Calculated properties

Zn2OCl2 (space group Fddd) (+1.5% uniaxial strain along [001], other dimensions held) was studied in r2SCAN, where its E_strained − E_unstrained equals 1.666 meV atom⁻¹ and its uniaxial stress (tension positive) equals 2.159 GPa.
Within MACE-MPA-0 (machine-learned potential), La3Ni4Ga2 (space group C2/m) (biaxial ε∥ = -1.6%, (100) plane) is found to have an E_strained − E_unstrained of 2.828 meV atom⁻¹ and an average in-plane stress (tensile positive) of -1.368 GPa.
Sc4SSeTe4 (space group Cm) was studied in HSE06+D3(BJ) (remark: doubtful), where its electron effective mass equals 0.53 mₑ.
BaAl2ZrO6 (space group P4/mmm) (under 10 GPa) was studied in HSE06@PBE, where its calculated E_gap equals 3.6 eV.
OF2 (space group Pnma) was studied in r2SCAN+D3(BJ) (remark: doubtful: the pseudopotential, basis or grid may have caused an error), where its calculated lowest direct bandgap equals 3.225 eV.
Within PET-OMat-S (machine-learned potential), Hg2Mg2S3Te (space group P4mm) is found to have a VRH shear modulus G of 13.21 GPa, an E_VRH of 36.17 GPa, a second-order elastic constant C11 of 90.52 GPa, a second-order elastic constant C12 of 40.85 GPa, a second-order elastic constant C13 of 36.38 GPa and a second-order elastic constant C33 of 42.90 GPa.
VCrN (space group P-31m) was studied in HSE06, where its mean density of states in a window of roughly ±0.4 eV centred on EF equals 0.596 states/eV per atom.
Cs3NbO8 (space group I-42m) was studied in r2SCAN (remark: doubtful: two programs disagree under PBEsol), where its orientationally averaged effective hole mass (harmonic average) equals 5.311 mₑ.
V4S2Te3Se3 (space group Pm) was studied in HISS, where its largest atomic spin magnetic moment equals 1.860 Bohr magnetons.
hexagonal diamond Si (space group P63/mmc) (biaxial ε∥ = -1.2%, (11-20) plane) was studied in PBEsol, where its calculated E_gap equals 0.0 eV. In the lab, unstrained Si (4-layer polytype, P63/mmc) shows a band gap of 1.2 eV (optical transmission).
Within PBEsol, Hf5CoZn4 (space group P4/mmm) is found to have a mean density of states in a window of roughly ±0.2 eV centred on EF of 0.500 states/eV per atom, a VRH shear modulus G of 33.55 GPa, an E_VRH of 92.96 GPa, a second-order elastic constant C11 of 178.2 GPa, a second-order elastic constant C12 of 115.1 GPa and a second-order elastic constant C13 of 118.3 GPa.
LaRhSi2 (space group Cmcm) (uniaxially strained by +1% along [010]) was studied in MACE-MPA-0 (machine-learned potential), where its volume per atom equals 20 Å³ per atom.